DFT results

We ran r²SCAN on HfZrO₄ (Pmmn) and found that its formation energy is -3.83 eV per atom.
When Mg2Pb2S2TeSe (Pm) is calculated with SOGGA11-X, the onset of strong absorption (10 per μm) is 4.075 eV, the reflectance at 589 nm is 17.17 %, the refractive index at 589 nm is 2.415, the extinction coefficient at 589 nm is 0.000, the refractive index at 193 nm is 2.373 and the extinction coefficient at 193 nm is 1.608.
When HfNbPtS₆ (P3m1) (-1% uniaxial strain along [11-20]) is calculated with rev-vdW-DF2, the density of states within about 0.2 eV of the Fermi level is 0.287 states/eV per atom, the energy relative to the unstrained cell is 0.944 meV/atom and the uniaxial stress, positive in tension is -1.431 GPa.
When Mg₃BN₃ (P4/mmm) is calculated with SevenNet-l3i5 (machine-learned potential), the volume is 10.9 Å³ per atom. Measurements on Mg3BN3 (P63/mmc) find a volume of 12.46 Å³/atom (diffraction).